Simulation summary

Calculations on tetragonal USb2 [No. 129] with r2SCAN meta-GGA yield a cell volume per atom of 28.0 A^3/atom. In the lab, USb2 (P4/nmm) shows a volume of 26.59 Å³/atom (diffraction). With PET-MAD-S 1.6 (machine-learned potential), we obtain for Ba4Sn2SO7 [C2/m] a cell volume per atom of 18.3 A^3/atom. With r2SCAN meta-GGA, we obtain for monoclinic Ga3Al2N4Sb [No. 8] a cell volume per atom of 13.4 A^3/atom. Calculations on monoclinic C20H14N2S6 [No. 14] with PET-MAD-S 1.6+D3(BJ) (machine-learned potential) yield a cell volume per atom of 11.5 A^3/atom. Measurements on C20H14N2S6 (P21/c) find a volume of 12.11 Å³/atom (271 K, diffraction). Calculations on tetragonal Ti3Pb [No. 139] with DFT (PBEsol) yield a cell volume per atom of 18.0 A^3/atom. With DFT (PBEsol), we obtain for monoclinic Ti2NbTe4 [No. 12] (+2.25% biaxial strain in the (001) plane) a cell volume per atom of 23.7 A^3/atom. With MEAM (force field), we obtain for orthorhombic Cr3Fe [No. 63] (-0.8% biaxial strain in the (001) plane) a cell volume per atom of 11.8 A^3/atom. Calculations on In2BiO5 [C2/c] with r2SCAN meta-GGA yield a cell volume per atom of 14.2 A^3/atom. With r2SCAN meta-GGA, we obtain for orthorhombic La4Ir3Cu [No. 25] a cell volume per atom of 24.2 A^3/atom. With WC, we obtain for tetragonal CoCuAl2 [No. 139] a cell volume per atom of 12.1 A^3/atom. With DFT (PBEsol), we obtain for MnIr3 [Pm-3m] a cell volume per atom of 13.5 A^3/atom. Calculations on rhombohedral YPd4Cu2Al [No. 166] with DFT (PBEsol) yield a cell volume per atom of 15.0 A^3/atom. Calculations on hexagonal Sn2ZnN [No. 194] with DFT (PBEsol) yield a cell volume per atom of 17.7 A^3/atom. With r2SCAN meta-GGA, we obtain for orthorhombic SrCd6ZnAg3 [No. 38] (at 4 GPa) a cell volume per atom of 20.8 A^3/atom. With r2SCAN meta-GGA, we obtain for hexagonal TlPbGeO3F [No. 187] (at 5 GPa) a cell volume per atom of 18.2 A^3/atom. Calculations on monoclinic MoSeTe [No. 8] (-1% biaxial strain in the (100) plane) with rev-vdW-DF2 yield a cell volume per atom of 22.6 A^3/atom.